First-principles data

Task: estimate the GGA-PBEsol result for rhombohedral magnesium tin nitride (11-20) (space group R3m, no. 160) (3.4 Å film).
Answer: calculated min. direct gap 1.340 eV
Experimentally, bulk MgSnN2 (alloy, Fm-3m) has a band gap of 2.3 eV.

Task: estimate the HSE result for trigonal Al<sub>3</sub>P<sub>2</sub>As (11-20) (space group P3m1, no. 156) (3.9 Å film).
Answer: calculated min. direct gap 3.047 eV

Task: estimate the LDA result for the (11-20) surface of TlGaPAs (space group P3m1) (4.1 Å film).
Answer: calculated min. direct gap 1.673 eV

Task: estimate the GGA-PBEsol result for the (001) surface of LiNbO3 (space group C2/c) (14.7 Å film).
Answer: calculated min. direct gap 2.759 eV
In the lab, bulk LiNbO3 (R3c) shows a smallest direct gap of 4.0 eV (single crystal, 298 K, direct transition).

Task: estimate the GGA-PBEsol result for a (111) film of Na2S (about 11 Å thick).
Answer: calculated min. direct gap 2.408 eV

Task: estimate the HSE06@PBE result for a two-dimensional crystal of monoclinic BiSbSeTe<sub>2</sub> (space group C2/m, no. 12) (1 layer).
Answer: calculated min. direct gap 1.455 eV

Task: estimate the PBE+D3 result for trigonal KAgBr<sub>2</sub> (10-10) (space group P-3m1, no. 164) (11.0 Å film).
Answer: calculated min. direct gap 2.241 eV

Q: What does HSEsol give for monoclinic TiSiN<sub>2</sub>O (010) (space group Cc, no. 9) (8.7 Å film)?
A: The calculated min. direct gap is 3.015 eV.